Simulation summary

intermetallic CoPdAu₂Sn₄ [C2/m, #12] by MACE-MPA-0 (machine-learned potential) → cell volume per atom 21.0 Å^3/atom
VMoB₂ (vanadium molybdenum boride) [Pmc2₁, #26] by r²SCAN → cell volume per atom 9.7 Å^3/atom
PtSeTe [P2₁/m, #11] by PET-OMAD-S (machine-learned potential) → cell volume per atom 22.3 Å^3/atom
Y₃Ga₂Ge₂ (yttrium gallium germanide) [C2/m, #12] by GGA-PBEsol → cell volume per atom 21.4 Å^3/atom
AgCu2Al4 [Fmm2] by r²SCAN → cell volume per atom 14.6 Å^3/atom
MgHgZn₂Te₄ (magnesium mercury zinc telluride) [Fmm2, #42] by GGA-PBEsol → cell volume per atom 30.7 Å^3/atom
Sc₂AlInSe₆ (scandium aluminum indium selenide) [Cm, #8] by rev-vdW-DF2 → cell volume per atom 24.6 Å^3/atom
intermetallic Mg₄Cu₂Zn [R-3m, #166] by r2SCAN+D3(BJ)-ATM → cell volume per atom 17.2 Å^3/atom
Sc₃GaO (scandium gallium oxide) [Pmmm, #47] by HSE → cell volume per atom 16.8 Å^3/atom
intermetallic Ca₂Ni₄AlGa₃ [C222, #21] by GGA-PBEsol → cell volume per atom 16.2 Å^3/atom
intermetallic Sr₂RhZn [R3m, #160] by MACE-MPA-0 (machine-learned potential) → cell volume per atom 32.9 Å^3/atom
Zr2WMo3 [R-3m] by PET-OMat-S (machine-learned potential) → cell volume per atom 18.5 Å^3/atom
AuGaTe₂ (gold gallium telluride) [I-42d, #122] by r²SCAN → cell volume per atom 30.0 Å^3/atom
intermetallic InAu₃ [Fm-3m, #225] by PET-OMAD-S (machine-learned potential) → cell volume per atom 17.9 Å^3/atom; vs observed: InAu3 (Pmmn): volume = 17.98 Å³/atom (diffraction)
MgZn₂Cd₃S₂Se₄ [Cm, #8] by r²SCAN → cell volume per atom 25.1 Å^3/atom
MgPd₂Sb (magnesium palladium antimonide) [Fm-3m, #225] by r2SCAN+SOC → cell volume per atom 17.1 Å^3/atom
MnNi₄Ge₆ (manganese nickel germanide) [I-42m, #121] by r²SCAN → cell volume per atom 15.0 Å^3/atom
Mg₃ZnSe₄ (magnesium zinc selenide) [I-42m, #121] by GGA-PBEsol → cell volume per atom 25.2 Å^3/atom
B2 PtAl [Pm-3m, #221] by r²SCAN → cell volume per atom 14.4 Å^3/atom
Ga₃N₂P [Cmc2₁, #36] by r²SCAN → cell volume per atom 13.9 Å^3/atom
Mg₂ZnSn₅O₈ (magnesium zinc tin oxide) [Pmm2, #25] by rVV10 → cell volume per atom 17.3 Å^3/atom
Ga3AlAs3Sb [Cm] by GFN1-xTB (tight binding) → cell volume per atom 24.6 Å^3/atom
Fe3Co2Ni5 [P2/m] by GGA-PBEsol → cell volume per atom 10.6 Å^3/atom
CdZn₃S₃Te [Imm2, #44] by GGA-PBEsol → cell volume per atom 22.6 Å^3/atom